Calculated properties

Within GGA-PBEsol, NaAlNBr [R3m] (under 2 GPa) is found to have a lattice constant a of 3.774 Å, a unit-cell parameter c of 20.65 Å, a density of 2.813 g/cm3, a mean NN distance of 2.082 Å, a d_min(N–first shell) of 1.689 Å and a maximum first-shell N–neighbour separation r_max of 1.689 Å.
SbGaSe2Te [Cm] was studied in PBE+D3(BJ), where its lattice constant a equals 18.76 Å, its lattice parameter b equals 3.947 Å, its unit-cell parameter c equals 6.916 Å, its density equals 6.233 g/cm3, its mean NN distance equals 2.725 Å and its cell angle beta (conventional cell) equals 96.89 degrees.
SnSi3C2Ge2 [Cmm2] (under 2.5 GPa) was studied in r²SCAN, where its lattice constant a equals 6.289 Å, its lattice parameter b equals 7.677 Å, its unit-cell parameter c equals 5.277 Å, its density equals 4.853 g/cm3, its mean NN distance equals 2.067 Å and its d_min(Si–first shell) equals 1.890 Å.
NbVN2 [Pmm2] (+1.6% biaxial strain parallel to (001)) was studied in GGA-PBE, where its lattice constant a equals 2.820 Å, its lattice parameter b equals 2.913 Å, its unit-cell parameter c equals 4.899 Å, its density equals 7.090 g/cm3, its mean NN distance equals 2.151 Å and its d_min(N–first shell) equals 2.124 Å.
Si5C4Ge [Imm2] was studied in r²SCAN, where its lattice constant a equals 3.159 Å, its lattice parameter b equals 16.44 Å, its unit-cell parameter c equals 4.592 Å, its density equals 3.636 g/cm3 and its mean NN distance equals 1.943 Å.
In3GaSe4 [P3m1] (+1% uniaxial strain along [11-20]) was studied in PBE+D3(BJ), where its lattice constant a equals 3.956 Å, its unit-cell parameter c equals 16.52 Å, its density equals 5.382 g/cm3, its mean NN distance equals 2.612 Å, its d_min(Ga–first shell) equals 2.536 Å and its maximum first-shell Ga–neighbour separation r_max equals 2.619 Å.
Si5C3 [Pm] (-1% [100] uniaxial strain) was studied in r²SCAN, where its lattice constant a equals 5.677 Å, its lattice parameter b equals 3.183 Å, its unit-cell parameter c equals 5.888 Å, its density equals 2.901 g/cm3, its mean NN distance equals 1.840 Å and its d_min(Si–first shell) equals 1.844 Å.
Li3Ag3Sn2 [R3m] was studied in r²SCAN, where its lattice constant a equals 4.649 Å, its unit-cell parameter c equals 22.79 Å, its density equals 6.795 g/cm3, its mean NN distance equals 2.823 Å, its d_min(Sn–first shell) equals 2.798 Å and its maximum first-shell Sn–neighbour separation r_max equals 3.294 Å.
Within r²SCAN, Ru2CoNi2Si10 [R3m] is found to have a lattice constant a of 3.817 Å, a unit-cell parameter c of 48.43 Å, a density of 5.375 g/cm3 and a mean NN distance of 2.324 Å.
Ni3Sn2Sb2 [Cm] was studied in GGA-PBEsol, where its lattice constant a equals 12.12 Å, its lattice parameter b equals 4.032 Å, its unit-cell parameter c equals 5.247 Å, its density equals 8.769 g/cm3, its mean NN distance equals 2.570 Å and its cell angle beta (conventional cell) equals 104.0 degrees.
MnAu2 [I4/mmm] (+1.6% biaxial strain parallel to (001)) was studied in GGA-PBEsol, where its lattice constant a equals 3.392 Å, its unit-cell parameter c equals 8.486 Å, its density equals 15.27 g/cm3, its mean NN distance equals 2.757 Å, its d_min(Au–first shell) equals 2.752 Å and its maximum first-shell Au–neighbour separation r_max equals 2.867 Å. In experiments on unstrained MnAu2 (C11b, I4/mmm), a = 3.359, c = 8.746 Å. In experiments on unstrained MnAu2 (body-centred tetragonal, I4/mmm), the density is 15.33 g/cm³ (powder, Debye-Scherrer X-ray diffraction).
RuCoNiSi6 [P3m1] was studied in GGA-PBEsol, where its lattice constant a equals 3.804 Å, its unit-cell parameter c equals 9.599 Å, its density equals 5.345 g/cm3, its mean NN distance equals 2.312 Å, its d_min(Si–first shell) equals 2.258 Å and its maximum first-shell Si–neighbour separation r_max equals 2.948 Å.
GeSiCSn [P3m1] was studied in rev-vdW-DF2, where its lattice constant a equals 3.354 Å, its unit-cell parameter c equals 15.17 Å, its density equals 5.202 g/cm3 and its mean NN distance equals 2.176 Å.
Within GGA-PBE, NbReSi4 [C2/m] (+1.6% biaxial strain parallel to (001)) is found to have a lattice constant a of 8.696 Å, a lattice parameter b of 3.281 Å, a unit-cell parameter c of 6.473 Å, a density of 7.630 g/cm3, a mean NN distance of 2.645 Å and a d_min(Nb–first shell) of 2.650 Å.
wurtzite SnC [P63mc] (-0.75% biaxial strain in the (0001) plane) was studied in GGA-PBE, where its lattice constant a equals 3.564 Å, its unit-cell parameter c equals 5.894 Å, its density equals 6.697 g/cm3, its mean NN distance equals 2.187 Å, its d_min(C–first shell) equals 2.187 Å and its maximum first-shell C–neighbour separation r_max equals 2.205 Å.
Within PBE+U, CsKMnF6 [Cmcm] is found to have a lattice constant a of 5.874 Å, a lattice parameter b of 15.44 Å and a unit-cell parameter c of 7.075 Å.
Within GGA-PBEsol, klockmannite cupric selenide is found to have a lattice constant a of 3.968 Å, a unit-cell parameter c of 17.21 Å, a density of 6.052 g/cm3, a mean NN distance of 2.352 Å, a d_min(Cu–first shell) of 2.291 Å and a maximum first-shell Cu–neighbour separation r_max of 2.444 Å. Experiment gives it a = 3.94, c = 17.25 Å (covellite type (B18)) and a density of 5.99 g/cm³ (298 K).
Al2PAs [R3m] (under 1.5 GPa) was studied in GGA-PBE, where its lattice constant a equals 3.946 Å, its unit-cell parameter c equals 19.34 Å, its density equals 3.054 g/cm3, its mean NN distance equals 2.395 Å, its d_min(P–first shell) equals 2.372 Å and its maximum first-shell P–neighbour separation r_max equals 2.398 Å.
Li3Co3VO8 [C2/m] was studied in PBE+U, where its lattice constant a equals 9.892 Å, its lattice parameter b equals 5.641 Å, its unit-cell parameter c equals 5.856 Å and its cell angle beta (conventional cell) equals 123.9 degrees.
Within GGA-PBEsol, TaWRu2 [Pmmm] (under 10 GPa) is found to have a lattice constant a of 2.854 Å, a lattice parameter b of 3.600 Å, a unit-cell parameter c of 5.674 Å, a density of 16.15 g/cm3, a mean NN distance of 2.693 Å and a d_min(Ta–first shell) of 2.713 Å.
SrPd2As2 [I4/mmm] was studied in GGA-PBEsol, where its lattice constant a equals 4.360 Å, its unit-cell parameter c equals 10.22 Å, its density equals 7.693 g/cm3 and its mean NN distance equals 2.690 Å. In the lab, it shows a = 4.376, c = 10.167 Å (ThCr2Si2-type, collapsed tetragonal, powder XRD).
La4YLuO9 [Cm] (-0.5% biaxial strain parallel to (100)) was studied in GGA-PBEsol, where its lattice constant a equals 13.55 Å, its lattice parameter b equals 3.826 Å, its unit-cell parameter c equals 8.845 Å, its density equals 7.159 g/cm3, its mean NN distance equals 2.298 Å and its d_min(Y–first shell) equals 2.204 Å.
In2Al5AsSb4P2 [Cm] (+1% uniaxial strain along [100]) was studied in GGA-PBEsol, where its lattice constant a equals 18.57 Å, its lattice parameter b equals 4.214 Å, its unit-cell parameter c equals 10.38 Å, its density equals 4.368 g/cm3, its mean NN distance equals 2.526 Å and its d_min(P–first shell) equals 2.401 Å.
Within r²SCAN, La2PbHfO6 [R-3] (under 6 GPa) is found to have a lattice constant a of 6.109 Å, a unit-cell parameter c of 14.17 Å, a density of 8.259 g/cm3, a mean NN distance of 2.156 Å, a d_min(O–first shell) of 2.065 Å and a maximum first-shell O–neighbour separation r_max of 2.065 Å.
Within GGA-PBEsol, CrZrN2 [P4/mmm] is found to have a lattice constant a of 3.112 Å, a unit-cell parameter c of 4.355 Å, a density of 6.743 g/cm3 and a mean NN distance of 2.177 Å.
Within PBE+U, CuInMn2O6 [C2/c] is found to have a lattice constant a of 9.999 Å, a lattice parameter b of 8.807 Å, a unit-cell parameter c of 5.528 Å and a cell angle beta (conventional cell) of 91.50 degrees.
Mo4SeTe7 [P3m1] was studied in rVV10, where its lattice constant a equals 3.567 Å, its unit-cell parameter c equals 28.17 Å, its density equals 7.252 g/cm3 and its mean NN distance equals 2.735 Å.
Within GGA-PBE, PdNi3GeSi3 [Pm] is found to have a lattice constant a of 5.367 Å, a lattice parameter b of 3.400 Å, a unit-cell parameter c of 5.850 Å, a density of 6.836 g/cm3, a mean NN distance of 2.343 Å and a cell angle beta (conventional cell) of 90.28 degrees.
Ba3SrTa2O9 [P-3m1] (+2% biaxial strain parallel to (11-20)) was studied in GGA-PBEsol, where its lattice constant a equals 6.013 Å, its unit-cell parameter c equals 7.727 Å, its density equals 7.018 g/cm3, its mean NN distance equals 2.178 Å, its d_min(Ba–first shell) equals 2.845 Å and its maximum first-shell Ba–neighbour separation r_max equals 3.043 Å. In experiments on unstrained Ba3SrTa2O9 (P-3m1), a = 5.95, c = 7.47 Å (powder).
TiSiO4 (titanium orthosilicate) [C2] (under 4 GPa) was studied in GGA-PBEsol, where its lattice constant a equals 4.758 Å, its lattice parameter b equals 9.180 Å, its unit-cell parameter c equals 8.084 Å, its density equals 2.636 g/cm3, its mean NN distance equals 1.663 Å and its mean Ti-site bond distance (CN = 4) equals 1.798 Å.
Within PBE+U, BaSr2Mn2O5 [Immm] is found to have a lattice constant a of 3.644 Å, a lattice parameter b of 4.107 Å and a unit-cell parameter c of 21.52 Å.
AgGaTe2 (silver gallium ditelluride) [P4/mmm] (under 1 GPa) was studied in GGA-PBE, where its lattice constant a equals 4.141 Å, its unit-cell parameter c equals 5.814 Å, its density equals 7.208 g/cm3, its mean NN distance equals 2.907 Å and its mean Ga-site bond distance (CN = 6) equals 2.921 Å. When AgGaTe2 (chalcopyrite, I-42d) at ambient pressure is measured, the density is 6.05 g/cm³ (X-ray).